Simulation summary

## Ba3Hf2VO9 in P-3m1, neutral Cu interstitial, 30-atom cell
hybrid DFT (HSE06) results
remark: doubtful
density of states within about 0.4 eV of the Fermi energy: 0.002 states/eV per atom

## tetragonal Mo5Sb4 in I4/m, No. 87, substitutional Si on the Sb site (Si_Sb), 1 out of 12
DFT-PBEsol results
density of states within about 0.4 eV of the Fermi energy: 0.604 states/eV per atom

## tetragonal YSF, substitutional As on the S site (As_S), 1 out of 8
r²SCAN+rVV10 results
net μ_spin per cell: 1 μ_B
highest spin moment of any atom: 0.496 μ_B

## orthorhombic MoRh2 in Pnma, No. 62, (001) surface plane, 8.2 Å thin film
BEEF-vdW results
calculated band gap: 0.0 eV
expt.: bulk MoRh2 (ε, hexagonal, P63/mmc): band gap 0 eV (a metal, no gap)

## tetragonal Ba2CuWO6 in I4/mmm, No. 139, neutral F interstitial (F_i), pure-element reservoirs, 30-atom supercell
DFT-PBEsol results
defect formation enthalpy ΔHf: -0.4 eV

## HfTiSe3Te in Pm, sheet, 1 layer
rVV10 results
electron work function: 5.2 eV

## tetragonal VPd7 in I4/mmm, No. 139
MEAM (force field) results
volume: 15 Å^3/atom

## Al3GaP2As2 in P-1
HSEsol results
me*: 0.27 mₑ

## Zr5Te4 in I4/m, (001) surface, 5.7 Å film
hybrid DFT (HSE06) results
calculated band gap: 0.0 eV

## tetragonal Ba2CaMg3 in P4/mmm, No. 123, substitutional Hf on the Ca site (Hf_Ca), 1 out of 4
r²SCAN+SOC results
density of states within about 0.4 eV of the Fermi energy: 0.912 states/eV per atom

## zircon-type ScVO4
r²SCAN+D3(BJ)-ATM results
calculated band gap: 3.1 eV
expt.: optical gap 3.49 eV (77 K, lowest band of the luminescence excitation spectrum)

## orthorhombic AgBiSF2 in Cmcm, No. 63, (110) surface plane, 11.0 Å thin film
HSE03 results
remark: doubtful: the cells may differ in a second way, such as a distortion that only some of them made, so their differences needn't come from the stated change
calculated minimum vertical band gap: 3.571 eV

## monoclinic Ag4Al7 in C2/m, No. 12, (100) surface plane, 9.1 Å thin film
DFT (LDA) results
density of states within about 0.2 eV of the Fermi energy: 0.315 states/eV per atom

## Pt4SeS3 in Pm-3m
DFT-PBEsol results
remark: doubtful
ΔHf: 0.0 eV atom⁻¹

## tetragonal Ir2PdSi2 in P4/mbm, No. 127, neutral Si vacancy defect (v_Si), 40 atoms per supercell
DFT (r2SCAN) results
mean outward displacement of first-shell atoms from the defect site: -0.011 Å
displacement d_max of the most displaced host atom: 0.149 Å

## Hf2ZrTiSe8, sheet
DFT-PBEsol results
EA: 5.3 eV